monoclinic ordered Co$_2$Hf$_{0.5}$Zr$_{0.5}$Si$_2$ (space group C2/m, monoclinic), ε$_{biax}$ = +2% in the (010) plane
functional: WC
density of states within about 0.2 eV of the Fermi level: 0.529 states/eV per atom

PbHfCSn (space group R3m), at 1 GPa
functional: rSCAN
density of states within about 0.2 eV of the Fermi level: 0.579 states/eV per atom
mean Fermi velocity: 5.654 10⁵ m/s

TiAl (space group P-6m2)
functional: WC
density of states within about 0.2 eV of the Fermi level: 1.259 states/eV per atom
mean Fermi velocity: 2.932 10⁵ m/s
largest spin moment on one atom: 0.000 μB

cubic Cd$_3$Y (space group Fm-3m, cubic), under 2 GPa pressure
functional: optB88-vdW
density of states within about 0.2 eV of the Fermi level: 0.339 states/eV per atom
mean Fermi velocity: 8.130 10⁵ m/s

rhombohedral V$_2$CO (space group R-3m, rhombohedral), ε$_{biax}$ = -4.5% in the (0001) plane
functional: GGA-PBE
density of states within about 0.2 eV of the Fermi level: 0.615 states/eV per atom
mean Fermi velocity: 3.628 10⁵ m/s
energy relative to the unstrained cell: 61.18 meV/atom
mean in-plane stress, positive in tension: -24.02 GPa

hexagonal ordered Sn$_{0.25}$Ge$_{0.75}$ (space group P6$_3$mc, hexagonal), ε_[0001] = -1.5%, uniaxial
functional: SCAN
density of states within about 0.2 eV of the Fermi level: 0.041 states/eV per atom

hexagonal In$_3$Pd$_4$Au (space group P-6m2, hexagonal)
functional: GGA-PBEsol
remark: doubtful
density of states within about 0.2 eV of the Fermi level: 0.626 states/eV per atom

rhombohedral Ga$_2$SbBr (space group R-3m, rhombohedral)
functional: GGA-PBEsol
density of states within about 0.2 eV of the Fermi level: 0.479 states/eV per atom
mean Fermi velocity: 6.088 10⁵ m/s

hexagonal FeZr$_6$Te$_2$ (space group P-62m, hexagonal), +3% equibiaxial strain in (0001), other strain components zero
functional: MS2
density of states within about 0.2 eV of the Fermi level: 0.730 states/eV per atom

tetragonal HgRu$_2$Si (space group P4/mmm, tetragonal)
functional: revPBE
density of states within about 0.2 eV of the Fermi level: 1.065 states/eV per atom
mean Fermi velocity: 3.167 10⁵ m/s

tetragonal Al$_3$Ni (space group I4/mmm, tetragonal)
functional: WC
density of states within about 0.2 eV of the Fermi level: 0.497 states/eV per atom
mean Fermi velocity: 6.775 10⁵ m/s

MoReSe4 (space group P-6m2)
functional: SCAN
density of states within about 0.2 eV of the Fermi level: 0.516 states/eV per atom

trigonal TiTa$_2$C$_3$ (space group P-3m1, trigonal), ε_[0001] = -1.5%, uniaxial
functional: GGA-PBEsol
density of states within about 0.2 eV of the Fermi level: 0.314 states/eV per atom
energy relative to the unstrained cell: 3.717 meV/atom
uniaxial stress, positive in tension: -7.241 GPa

face-centered cubic Pd, [111] axis strained by +1%, remaining dimensions unchanged
functional: GGA-PBE
density of states within about 0.2 eV of the Fermi level: 2.268 states/eV per atom
mean Fermi velocity: 2.714 10⁵ m/s
energy relative to the unstrained cell: 1.157 meV/atom
uniaxial stress, positive in tension: 2.376 GPa

orthorhombic AgCoSi$_2$ (space group Pmn2$_1$, orthorhombic), under 6 GPa pressure
functional: GGA-PBEsol
density of states within about 0.2 eV of the Fermi level: 0.390 states/eV per atom

Al2H (space group R-3m)
functional: GGA-PBE
density of states within about 0.2 eV of the Fermi level: 0.302 states/eV per atom
mean Fermi velocity: 12.20 10⁵ m/s

hexagonal Bi$_2$Mn$_3$Cr$_3$ (space group P-6m2, hexagonal)
functional: GGA-PBE
density of states within about 0.2 eV of the Fermi level: 0.888 states/eV per atom
spin polarisation near the Fermi level: 19.68 %
largest spin moment on one atom: 2.247 μB

orthorhombic SnHfO$_2$Se$_2$ (space group Cmmm, orthorhombic), under 16 GPa pressure
functional: GGA-PBE
remark: doubtful
density of states within about 0.2 eV of the Fermi level: 0.099 states/eV per atom

In (space group Fm-3m)
functional: GGA-PBE
density of states within about 0.2 eV of the Fermi level: 0.485 states/eV per atom
mean Fermi velocity: 13.66 10⁵ m/s
shear modulus (Hill average): 3.04 GPa
Young's modulus (Hill average): 8.88 GPa
elastic constant C11: 35.64 GPa
elastic constant C12: 34.77 GPa
lab value: In (A6, I4/mmm): shear modulus = 3.68 GPa; In (face-centered tetragonal, I4/mmm): Young's modulus = 11 GPa (298 K)

tetragonal GaFe$_3$Mn$_3$Ge (space group P4mm, tetragonal)
functional: WC
density of states within about 0.2 eV of the Fermi level: 0.719 states/eV per atom
spin polarisation near the Fermi level: 19.00 %
largest spin moment on one atom: 2.168 μB

orthorhombic Ga$_3$Au (space group Amm2, orthorhombic)
functional: r2SCAN+SOC
density of states within about 0.2 eV of the Fermi level: 0.322 states/eV per atom
mean Fermi velocity: 11.06 10⁵ m/s

ScSn3Si4 (space group Pm-3m), on the lattice of ScSn3As4
functional: r²SCAN
remark: doubtful
density of states within about 0.2 eV of the Fermi level: 0.598 states/eV per atom

monoclinic Au$_2$Pt$_3$Ag (space group C2, monoclinic)
functional: optB86b-vdW
density of states within about 0.2 eV of the Fermi level: 0.724 states/eV per atom

hexagonal ordered CoNiSi$_{0.5}$Ge$_{0.5}$ (space group P-6m2, hexagonal)
functional: DFT-LDA
density of states within about 0.2 eV of the Fermi level: 0.727 states/eV per atom
largest spin moment on one atom: 0.000 μB

tetragonal Co$_2$CaAs$_2$ (space group I4/mmm, tetragonal)
functional: DFT-LDA
density of states within about 0.2 eV of the Fermi level: 0.651 states/eV per atom
spin polarisation near the Fermi level: 4.34 %
largest spin moment on one atom: 0.593 μB
lab value: ordered moment = 0.37 μB (for Co, 10 K, saturation magnetisation)

monoclinic MoW$_2$Nb$_2$ (space group C2/m, monoclinic), ε$_{biax}$ = -3% in the (001) plane
functional: rSCAN
density of states within about 0.2 eV of the Fermi level: 0.463 states/eV per atom

B2 RuSi
functional: PBEsol+SOC
remark: doubtful
density of states within about 0.2 eV of the Fermi level: 0.124 states/eV per atom

hexagonal InCu$_4$Ag (space group P-6m2, hexagonal)
functional: GGA-PBEsol
density of states within about 0.2 eV of the Fermi level: 0.314 states/eV per atom

Sr2ZrNbO6 (space group P4/mmm), at 4.5 GPa
functional: r²SCAN
density of states within about 0.2 eV of the Fermi level: 0.210 states/eV per atom

orthorhombic ZrBaTe$_6$ (space group Amm2, orthorhombic), ε$_{biax}$ = +1.5% in the (001) plane
functional: rev-vdW-DF2
remark: doubtful
density of states within about 0.2 eV of the Fermi level: 0.391 states/eV per atom

β1-Ni$_3$Si, ε$_{biax}$ = +1.2% in the (111) plane
functional: GGA-PBEsol
remark: doubtful
density of states within about 0.2 eV of the Fermi level: 0.457 states/eV per atom

tetragonal Al$_3$Cu (space group P4/mmm, tetragonal)
functional: PBEsol+SOC
density of states within about 0.2 eV of the Fermi level: 0.294 states/eV per atom
mean Fermi velocity: 11.03 10⁵ m/s